Computed values

Task: estimate the HSE06@PBE result for a 2D slab of SnP2S6 (space group R3, no. 146) (2-layer-thick film).
Answer: calculated smallest direct gap 2.207 eV

Q: What does DFT-r2SCAN give for neutral antisite Ge on the Pd sublattice (Ge(Pd)) (site 5 of 5) in Pd5PtGeSi2 (space group P1, no. 1) (27-atom supercell)?
A: The density of states within about 0.4 eV of the Fermi level is 0.242 states/eV per atom.

Q: What does optB88-vdW give for MnPS3 (space group C2/m, no. 12) (remark: not the ground state)?
A: The calculated band gap is 0.00 eV.
As measured, it has an optical gap of 3.0 eV (monoclinic).

Task: estimate the PBE+D3(BJ) result for Bi3Sb3SeTe8 (space group P1, no. 1).
Answer: lattice constant a 4.299 Å, lattice constant b 10.29 Å and lattice constant c 11.38 Å

Q: What does r²SCAN+rVV10 give for a 2D slab of SnGe2S3Se3 (space group P31m, no. 157) (1L)?
A: The cleavage energy is 0.28 J/m².

Task: estimate the rev-vdW-DF2 result for a sheet of CdI2-type FeBr2 (space group P-3m1) (1 layer).
Answer: density of states within about 0.2 eV of the Fermi level 0.941 states/eV per atom, spin polarisation near the Fermi level -100 % and largest spin moment on one atom 3.452 μB

Task: estimate the DFT-PBEsol result for P on the O site (P(O)) (5-fold site) in Ti2SrBaO6 (space group R3m, no. 160) (1/18 substitution).
Answer: substitution energy 7.09 eV

Q: What does optB88-vdW give for N on the S site (N(S)) (site 3 of 3) in W2S3Se (space group P3m1, no. 156) (1/12 substitution) (remark: doubtful: it includes the strain energy of another functional's geometry)?
A: The substitution energy is 1.44 eV.

Task: estimate the DFT-PBEsol result for AlScO3 (space group R3c, no. 161).
Answer: lattice constant a 5.070 Å and lattice constant c 13.14 Å

Task: estimate the DFT-r2SCAN result for the (100) surface of WGeSi (space group Cmmm) (9.2 Å film) (remark: doubtful).
Answer: density of states within about 0.2 eV of the Fermi level 0.475 states/eV per atom

Q: What does DFT (LDA) give for a 2D slab of PtSnS4 (space group C2/m, no. 12) (2-layer-thick film)?
A: The hole mass (harmonic mean over directions) is 0.431 m_e.

Q: What does DFT-r2SCAN give for In on the Ga site (In(Ga)) (next to 4 As) in Ga5PAs4 (space group I-4, no. 82) (1/15 substitution)?
A: The calculated widest gap near the Fermi level is 1.354 eV and the calculated gap between filled and empty levels is 1.354 eV.
As measured, undoped Ga5PAs4 (alloy, F-43m) has a band gap of 1.62 eV (300 K).

Task: estimate the DFT-r2SCAN result for a (0 0 1) slab of cubic CsO4Cl (4.0-Å-thick slab).
Answer: calculated band gap 6.40 eV

Task: estimate the DFT-PBE result for a (11-20) slab of PtNi (space group R-3m, no. 166) (6.8-Å-thick slab).
Answer: density of states within about 0.2 eV of the Fermi level 1.587 states/eV per atom, spin polarisation near the Fermi level -59.04 % and largest spin moment on one atom 0.883 μB

Task: estimate the DFT-PBE result for a sheet of 2H-CdI2 (space group P-3m1) (4 layers).
Answer: hole mass (harmonic mean over directions) 0.595 m_e

Q: What does DFT-PBEsol give for a (1 0 0) slab of Cu2NI (space group C2, no. 5) (9.3-Å-thick slab)?
A: The surface energy is 0.34 J/m².

Q: What does DFT (LDA) give for a (1 1 0) slab of Al2CoCu (space group P4/mmm, no. 123) (4.0-Å-thick slab)?
A: The surface energy is 1.96 J/m².

Task: estimate the DFT-HSE06 result for neutral antisite Sc on the In sublattice (Sc(In)) in InScO3 (space group P6_3/mmc, no. 194) (30-atom supercell).
Answer: calculated widest gap near the Fermi level 3.880 eV and calculated gap between filled and empty levels 3.880 eV

Q: What does DFT-PBEsol give for a (1 1 0) slab of WTaTi2N2 (space group P4mm, no. 99) (8.6-Å-thick slab)?
A: The calculated band gap is 0.00 eV.

Task: estimate the rev-vdW-DF2 result for a 2D slab of NbTaS2Se2 (space group Cm, no. 8) (2-layer-thick film).
Answer: work function 5.97 eV

Task: estimate the DFT-PBEsol result for a neutral O vacancy (V(O)) (next to 2 Hf and 1 Zr) in ZrHfO4 (space group P2_1/c, no. 14) (pure-element reservoirs, 36-atom supercell) (remark: doubtful: it includes the strain energy of another functional's geometry).
Answer: formation energy 7.10 eV

Task: estimate the DFT-r2SCAN result for HfMg (space group R-3m, no. 166).
Answer: density of states within about 0.4 eV of the Fermi level 0.700 states/eV per atom

Task: estimate the DFT-PBEsol result for a neutral P vacancy (V(P)) (3-fold site) in NiMoP (space group P-62m, no. 189) (pure-element reservoirs, 27-atom supercell).
Answer: formation energy 3.29 eV

Task: estimate the DFT-PBEsol result for a neutral Si vacancy (V(Si)) in Ge3Si3N8 (space group R-3m, no. 166) (pure-element reservoirs, 28-atom supercell).
Answer: formation energy 9.80 eV

Task: estimate the DFT-PBEsol result for Al on the Hf site (Al(Hf)) (4-fold site) in Hf3N4 (space group I4_1/amd, no. 141) (1/12 substitution).
Answer: lattice constant a 6.315 Å, lattice constant c 8.944 Å, mean distance from the doped site to its 4 nearest neighbours 1.982 Å and change in volume per atom -1.638 %

Q: What does MACE-MPA-0+D3(BJ) (machine-learned potential) give for a neutral Ba vacancy (V(Ba)) in PbCa2BaO (space group P4/mmm, no. 123) (pure-element reservoirs, 30-atom supercell)?
A: The formation energy is 2.02 eV.

Q: What does DFT-PBE give for a (10-10) slab of wurtzite ZnTe (space group P6_3mc, no. 186) (3.8-Å-thick slab)?
A: The electron affinity is 3.32 eV.
In the lab, ZnTe (cubic, F-43m) shows an electron affinity of 3.5 eV.

Task: estimate the DFT-PBEsol result for MnFeSe2 (space group P-4m2).
Answer: density of states within about 0.2 eV of the Fermi level 0.811 states/eV per atom, mean Fermi velocity 2.616 10⁵ m/s, spin polarisation near the Fermi level 7.89 % and largest spin moment on one atom 1.877 μB

Q: What does DFT-PBE give for a (1 1 0) slab of PdCoFe2 (space group P4/mmm, no. 123) (3.9-Å-thick slab)?
A: The surface energy is 1.94 J/m².

Task: estimate the DFT-PBE result for fcc Ir (space group Fm-3m).
Answer: density of states within about 0.4 eV of the Fermi level 0.990 states/eV per atom, Drude plasma energy (mean over directions) 10.44 eV and resistivity times mean free path, ρλ (mean over directions) 3.731 10⁻¹⁶ Ω m²
Experimentally, Ir (Fm-3m) has a product of resistivity and mean free path of 3.8 10⁻¹⁶ Ω m² (film, 295 K, by Fuchs' model, Fuchs-Sondheimer fit of resistivity against thickness).

Q: What does DFT-PBE give for a neutral O vacancy (V(O)) (next to 2 Si) in GeSiN2O (space group Cm, no. 8) (30-atom supercell)?
A: The mean outward shift of the defect site's first shell of neighbours is -0.228 Å and the largest shift of a host atom is 0.235 Å.

Task: estimate the DFT-PBE result for CoCuSr4N4 (space group C2/m, no. 12) (remark: doubtful: it includes the strain energy of another functional's geometry).
Answer: formation energy -0.69 eV per atom